Calculated properties

Q: What does r2SCAN meta-GGA give for cubic strontium nickel tungstate [Fm3̄m, cubic] (pressure: 2 GPa)?
A: The calculated electronic band gap is 2.48 eV.
In the lab, Sr2NiWO6 (I4/m) at ambient pressure shows a band gap of 3.17 eV (powder, diffuse reflectance).

Q: What does PBE0 give for anatase-type zirconium(IV) oxide?
A: The calculated electronic band gap is 6.37 eV.
Measurements on ZrO2 (phase not stated) find a band gap of 5.83 eV.